[GGA-PBEsol] SnTiS4 (space group Imma, no. 74): crystallographic density Dx = 3.860 g/cm3, mean nearest-neighbour (NN) spacing = 2.455 Å, cell length a = 6.844 Å, lattice constant b = 7.298 Å, c = 10.16 Å, average S-site bond length (3 nearest neighbors) = 2.499 Å
[GGA-PBE] HfWO4 (space group Cmmm, no. 65): crystallographic density Dx = 9.643 g/cm3, mean nearest-neighbour (NN) spacing = 2.042 Å, cell length a = 6.830 Å, lattice constant b = 6.993 Å, c = 3.074 Å, average Hf-site bond length (6 nearest neighbors) = 2.092 Å
[GGA-PBEsol] TaCo2 (space group Fd-3m): crystallographic density Dx = 13.57 g/cm3, mean nearest-neighbour (NN) spacing = 2.482 Å, cell length a = 6.638 Å, average Ta-site bond length (16 nearest neighbors) = 2.782 Å [measured: a = 6.72 Å (β, C15 Cu2Mg type, high-temperature phase); TaCo2 (α, MgZn2 type, P63/mmc): density 12.73 g/cm³ (X-ray density, X-ray diffraction)]
[GGA-PBE] ZrN (zirconium(III) nitride) (space group P63/mmc, no. 194): crystallographic density Dx = 6.968 g/cm3, mean nearest-neighbour (NN) spacing = 2.327 Å, cell length a = 3.194 Å, c = 5.678 Å, average Zr-site bond length (6 nearest neighbors) = 2.327 Å [measured: ZrN (phase not stated): density 7.09 g/cm³ (cubic)]
[r²SCAN] AgNaSe (space group I4/mmm, no. 139): crystallographic density Dx = 3.715 g/cm3, mean nearest-neighbour (NN) spacing = 2.595 Å, cell length a = 11.47 Å, c = 5.699 Å, average Se-site bond length (2 nearest neighbors) = 2.459 Å
[PBE+D3(BJ)] MoSnTi2S8 (space group P3m1, no. 156): crystallographic density Dx = 4.164 g/cm3, mean nearest-neighbour (NN) spacing = 2.464 Å, cell length a = 3.338 Å, c = 23.43 Å, average Sn-site bond length (6 nearest neighbors) = 2.538 Å
[GGA-PBEsol] AlGaInSb3 (space group P1, no. 1), P1 order with 62% unlike pairs: crystallographic density Dx = 5.194 g/cm3, mean nearest-neighbour (NN) spacing = 2.688 Å, cell length a = 8.865 Å, lattice constant b = 9.898 Å, c = 9.908 Å
[PBE+D3(BJ)] WSe3 (tungsten triselenide) (space group Pm-3m, no. 221): crystallographic density Dx = 5.929 g/cm3, mean nearest-neighbour (NN) spacing = 2.451 Å, cell length a = 4.903 Å, shortest interatomic distance involving W = 2.451 Å
[GGA-PBEsol] Zr2Mg4SiGeN8 (space group P1, no. 1): crystallographic density Dx = 4.027 g/cm3, mean nearest-neighbour (NN) spacing = 1.928 Å, cell length a = 5.559 Å, lattice constant b = 5.648 Å, c = 6.752 Å, average Zr-site bond length (4 nearest neighbors) = 2.046 Å
[GGA-PBEsol] Hf2GeTiO8 (space group Pm, no. 6): crystallographic density Dx = 7.680 g/cm3, mean nearest-neighbour (NN) spacing = 1.893 Å, cell length a = 5.378 Å, lattice constant b = 3.542 Å, c = 6.976 Å, interaxial angle β in the conventional cell = 99.82 degrees
[PBE+D3(BJ)] rhombohedral Bi2Se3 (space group R-3m): crystallographic density Dx = 7.719 g/cm3, mean nearest-neighbour (NN) spacing = 2.906 Å, cell length a = 4.144 Å, c = 28.42 Å, d_avg (Se site to first-shell neighbours) = 2.966 Å [measured: density 7.5 g/cm³ (hexagonal, 298 K), a = 4.143, c = 28.636 Å (diffraction)]
[GGA-PBEsol] zincblende magnesium selenide: crystallographic density Dx = 3.278 g/cm3, mean nearest-neighbour (NN) spacing = 2.571 Å, cell length a = 5.937 Å, average Mg-site bond length (4 nearest neighbors) = 2.571 Å [measured: MgSe (rock salt, Fm-3m): density 4.21 g/cm³]
[GGA-PBE] fcc palladium: crystallographic density Dx = 11.53 g/cm3, mean nearest-neighbour (NN) spacing = 2.788 Å, cell length a = 3.943 Å, average Pd-site bond length (12 nearest neighbors) = 2.788 Å [measured: density 11.9 g/cm³, a = 3.89 Å (cubic)]
[r²SCAN] ordered Hf0.5Zr0.5O2 (space group P4/mmm, no. 123): crystallographic density Dx = 8.539 g/cm3, mean nearest-neighbour (NN) spacing = 2.187 Å, cell length a = 3.580 Å, c = 5.064 Å, average Zr-site bond length (8 nearest neighbors) = 2.200 Å
[GGA-PBEsol] Ba2AlTaO6 (barium aluminum tantalate) (space group P4/mmm, no. 123): crystallographic density Dx = 7.561 g/cm3, mean nearest-neighbour (NN) spacing = 2.127 Å, cell length a = 3.992 Å, c = 7.973 Å, average Al-site bond length (5 nearest neighbors) = 2.000 Å
[PBE+D3(BJ)] NbTaSSe3 (space group P3m1, no. 156): crystallographic density Dx = 7.240 g/cm3, mean nearest-neighbour (NN) spacing = 2.552 Å, cell length a = 3.391 Å, c = 12.50 Å, average Nb-site bond length (6 nearest neighbors) = 2.589 Å
[GGA-PBEsol] V3HfO8 (space group Pmmm, no. 47): crystallographic density Dx = 6.106 g/cm3, mean nearest-neighbour (NN) spacing = 1.929 Å, cell length a = 2.945 Å, lattice constant b = 6.502 Å, c = 6.524 Å, average Hf-site bond length (6 nearest neighbors) = 2.023 Å
[GGA-PBE] PNbS5 (space group Pm, no. 6): crystallographic density Dx = 2.338 g/cm3, mean nearest-neighbour (NN) spacing = 2.139 Å, cell length a = 6.661 Å, lattice constant b = 3.511 Å, c = 8.694 Å, interaxial angle β in the conventional cell = 96.93 degrees
[GGA-PBEsol] HfGeSi4N8 (space group F-43m, no. 216): crystallographic density Dx = 6.013 g/cm3, mean nearest-neighbour (NN) spacing = 1.897 Å, cell length a = 8.068 Å, average Hf-site bond length (4 nearest neighbors) = 1.978 Å
[GGA-PBEsol] SnSiO4 (space group Cmmm): crystallographic density Dx = 5.862 g/cm3, mean nearest-neighbour (NN) spacing = 1.839 Å, cell length a = 6.276 Å, lattice constant b = 6.437 Å, c = 2.956 Å, average Si-site bond length (6 nearest neighbors) = 1.831 Å
[GGA-PBE] CdSn2SeTe2 (space group P21/m, no. 11): crystallographic density Dx = 6.345 g/cm3, mean nearest-neighbour (NN) spacing = 3.036 Å, cell length a = 7.595 Å, lattice constant b = 4.398 Å, c = 10.72 Å, interaxial angle β in the conventional cell = 90.07 degrees
[GGA-PBE] ordered Mg0.8Cd0.2S (space group R3m, no. 160): crystallographic density Dx = 2.598 g/cm3, mean nearest-neighbour (NN) spacing = 2.472 Å, cell length a = 4.060 Å, c = 49.69 Å, average S-site bond length (4 nearest neighbors) = 2.486 Å
[GGA-PBEsol] PtTe2 (space group P-3m1): crystallographic density Dx = 10.30 g/cm3, mean nearest-neighbour (NN) spacing = 2.695 Å, cell length a = 4.047 Å, c = 5.119 Å, average Pt-site bond length (6 nearest neighbors) = 2.695 Å [measured: density 9.8 g/cm³ (CdI2 type, single crystal, slightly Pt-deficient, trace S, hydrostatic weighing), a = 4.01, c = 5.201 Å (CdI2 type)]
[GGA-PBE] AlTa (space group P4/mmm, no. 123): crystallographic density Dx = 10.26 g/cm3, mean nearest-neighbour (NN) spacing = 2.831 Å, cell length a = 2.831 Å, c = 4.198 Å, average Ta-site bond length (12 nearest neighbors) = 2.877 Å